DFT results

formula & symmetry & system & theory & remark & result & experimental value \\
\hline
orthorhombic MnAl$_6$ & - & - & r²SCAN & - & lattice constant a 7.483 Å; lattice constant b 6.404 Å; lattice constant c 8.732 Å; density 3.442 g/cm³; mean distance to the nearest neighbour 2.482 Å; shortest distance from Mn to its first shell of neighbours 2.414 Å & a = 7.552, b = 6.498, c = 8.87 Å (on the paper's own axes), density 3.3065 g/cm³ (single crystal, contains slight Zn, Zn0.03Mn0.96Al6, X-ray density) \\
Ba$_3$SnO$_4$ & Pmm2, No. 25 & - & PBEsol & without LO-TO splitting & top optical phonon 427 cm-1 & - \\
RuCo$_3$Ag & R3m, No. 160 & - & BEEF-vdW & - & energy of formation 0.29 eV/atom & - \\
SrBiFeNbO$_6$ & R3, No. 146 & under biaxial strain of -1.5% in the (0001) plane & r²SCAN & - & strain normal to the (0001) plane 1.163 % & - \\